DFT results

According to HISS+SOC, NaLiSn2F6 in R3 (remark: doubtful) has an incompressibility of 19 GPa.
At the GFN1-xTB (tight binding) level, NaCu2Ag3Cl6 in C2 shows an electron effective mass of 0.73 m_0.
According to PBEsol, SrTiO3 in R-3 (-1.5% biaxial strain in the (10-10) plane) has a lowest optical phonon frequency at Γ (imaginary shown as negative) of 139.5 1/cm, a one-third of the trace of the high-frequency dielectric tensor of 4.716 and a polarization-averaged long-wavelength refractive index of 2.172. Experiment gives unstrained SrTiO3 (Pm-3m) a refractive index of 2.49. Experiment gives unstrained SrTiO3 (cubic perovskite, Pm-3m) an electronic permittivity of 5.1 (single crystal, ellipsometry).
According to BEEF-vdW, NiPtCu8 in P4/m has a formation enthalpy of -0.04 eV per atom.
At the PET-OMAD-S (machine-learned potential) level, HfPd2Te6 in R-3 shows a formation enthalpy of -0.38 eV per atom.
At the MACE-MPA-0 (machine-learned potential) level, Fe6Al3V2Si in Cmmm shows a VRH shear modulus G of 112.6 GPa, an E_Hill of 282.1 GPa, a highest zone-center phonon frequency of the computed cell of 335.6 1/cm, a mixing enthalpy with respect to P4/mmm Fe2AlSi and P4/mmm Fe2AlV of -23.98 meV per atom, a polycrystalline Poisson's ratio ν (Hill average) of 0.252 and a polycrystalline longitudinal elastic wave velocity vl of 7.168 km s⁻¹.
At the r2SCAN level, cadmoselite (CdSe) (+2% biaxial strain in the (10-10) plane) shows an E_strained − E_unstrained of 4.573 meV per atom and an average in-plane stress (tensile positive) of 1.385 GPa.
According to HSE12+SOC, ZrNi4Zn in F-43m has a mean density of states in a window of roughly ±0.2 eV centred on EF of 0.368 states/eV per atom.
According to r²SCAN+D3(BJ), Tl4O4Cl2IBr in Fmm2 has a mass density of 6.983 g/cm3, an average distance from each atom to its closest neighbor of 2.384 Å, a cell parameter a of 7.561 Å, a unit-cell parameter b of 8.348 Å, a c of 17.47 Å and an avg. distance from Br to its 2 NNs of 2.748 Å.
At the PBEsol level, Mo3WIr2Cu2 in C222 shows a polycrystalline longitudinal elastic wave velocity vl of 5.189 km s⁻¹, a transverse wave speed cT in a polycrystalline solid of 2.354 km s⁻¹ and a Debye temperature (elastic) of 327.6 K.
According to r²SCAN+SOC, BaPdZnGa in Cm has a mean density of states in a window of roughly ±0.4 eV centred on EF of 0.568 states/eV per atom.
At the SevenNet-0+D3(BJ) (machine-learned potential) level, Te3SeO8 in Pm (remark: doubtful: it relaxed to a cell whose proportions differ from the given one's by over 8%) shows a highest zone-center phonon frequency of the computed cell of 794.2 1/cm and a mixing enthalpy with respect to Pmc21 SeO2 and Pmc21 TeO2 of 6.568 meV per atom.
According to PBEsol, In2ZrTi in P4mm has an average volume per atom of 21.0 Å^3/atom.
At the r2SCAN level, Ruddlesden-Popper Sr2TiO4 in I4/mmm (+1.5% shear strain between [001] and [110]) shows an E_strained − E_unstrained of 0.701 meV per atom and a shear stress of 1.090 GPa.
According to r²SCAN+SOC, Hf4GaPb in I422 (on the lattice of Hf4AlPb) has a mean density of states in a window of roughly ±0.2 eV centred on EF of 0.559 states/eV per atom.
At the HSE06 level, CsKIn2O2 in Cm (+2.4% shear strain between [001] and [010]) shows a calculated smallest direct gap of 1.935 eV, an E_strained − E_unstrained of 0.793 meV per atom and a shear stress of 0.374 GPa.
According to LDA, In5P3AsSb in Cm has a formation enthalpy of -0.18 eV per atom.
According to HSE06, V2NbMoSi4 in Pmm2 has an average volume per atom of 14.0 Å^3/atom.
According to LDA, Mg3GeSe4 in I-42m has a calculated smallest direct gap of 1.878 eV.
At the PET-OMat-S+D3(BJ) (machine-learned potential) level, Al3AsSb2 in Pmm2 shows a lowest optical phonon frequency at Γ (imaginary shown as negative) of 48.08 1/cm, an orientation-averaged phonon thermal conductivity at room temperature of 23.86 W/m-K and a lattice thermal conductivity (κxx + κyy + κzz)/3 at room temperature with one isotope per element of 24.20 W/m-K.
At the PBEsol level, CaAg2Ge2 in I4/mmm (+1% uniaxial strain along [110]) (remark: without LO-TO splitting) shows a highest Γ-point phonon frequency of 260 1/cm.
According to PBEsol, Ag2Pt5 in I4/mmm (on the lattice of Ag2Ru5) has a mean density of states in a window of roughly ±0.2 eV centred on EF of 1.122 states/eV per atom.
According to PET-MAD-S 1.6 (machine-learned potential), Ga3B2As4Sb in R3m has a lowest optical phonon frequency at Γ (imaginary shown as negative) of 41.50 1/cm.
According to PET-OMat-S (machine-learned potential), CaCo2O6 in P-31m (+1.5% uniaxial strain along [11-20]) (remark: without LO-TO splitting) has a highest Γ-point phonon frequency of 627 1/cm.
At the PBEsol level, LaAuPb in P6_3mc (remark: without LO-TO splitting) shows a highest Γ-point phonon frequency of 136 1/cm.
According to PBEsol, MgGeP2 in I-42d (+1.6% uniaxial strain along [001]) has a lowest optical phonon frequency at Γ (imaginary shown as negative) of 98.84 1/cm, a one-third of the trace of the high-frequency dielectric tensor of 9.777 and a polarization-averaged long-wavelength refractive index of 3.127.
According to r2SCAN, PbSnSSe in P2/m (-0.8% biaxial strain in the (010) plane) (remark: without LO-TO splitting) has a highest Γ-point phonon frequency of 205 1/cm.
At the r2SCAN level, KC2O2 in C2/m (on the lattice of RbC2O2) (remark: doubtful: it relaxed to a cell whose proportions differ from the given one's by over 8%) shows a calculated smallest direct gap of 3.164 eV.
According to r²SCAN+SOC, MgTl2SeSTe2 in P1 has an average volume per atom of 32.5 Å^3/atom.
At the HISS+SOC level, CdZn3O4 in P3m1 shows a calculated VBM–CBM gap of 2.47 eV. Measurements on CdZn3O4 (alloy, P63mc) find a band gap of 2.46 eV (film, near-band-edge luminescence).
At the BEEF-vdW level, PtNi2Co3 in P4/mmm shows a lowest optical phonon frequency at Γ (imaginary shown as negative) of 83.80 1/cm.
At the HSE06 level, CaY3Pt4Zn2 in C2 shows a formation enthalpy of -1.12 eV per atom.